Calculated properties

Crystal, Symmetry, System, Method, Remark, Result, experiment
delafossite silver aluminate, "R3̄m, rhombohedral", "under biaxial strain of +2.4% in the (101̄0) plane, other dimensions fixed", r²SCAN, -, E(ε) − E(0) 17.52 meV per atom; average in-plane stress (σ_xx + σ_yy)/2 (tensile > 0) 9.950 GPa, -
MoZrN₂, "Amm2, orthorhombic", -, optB86b-vdW, -, calculated bandgap 0.00 eV, -
Al₂S₂Se, "Imm2, orthorhombic", -, PBEsol+D3, doubtful: it includes the strain energy of another functional's geometry, E_form -1.00 eV per atom, -
MnOsAl, P4/nmm, -, r²SCAN, -, lattice parameter a 2.833 angstrom; c 9.362 angstrom; crystal density 12.03 g/cc; mean NN distance 2.496 angstrom; minimum first-shell distance around Al 2.491 angstrom; distance from Al to its farthest first-shell neighbor 2.833 angstrom, -
Ba₃P₂Se₈, "R3̄m, rhombohedral", -, SevenNet-0 (machine-learned potential), -, min. optical phonon freq. at Γ (imag. as negative) -42.50 cm⁻¹, -
MgSiAs₂ (magnesium silicon arsenide), "Pna2₁, orthorhombic", -, r²SCAN, -, average volume per atom 23.5 Å3/atom, -
Pt₁₀RhIr, "I4/mmm, tetragonal", (001)-plane biaxial strain: +1.5%, r²SCAN, without LO-TO splitting, highest optical phonon frequency at Γ 201 cm⁻¹, -
Mg3BN3, P4/mmm, +1.2% uniaxial strain along [110], MS1, -, average volume per atom 10.8 Å3/atom, unstrained Mg3BN3 (P63/mmc): volume = 12.46 Å³/atom (diffraction)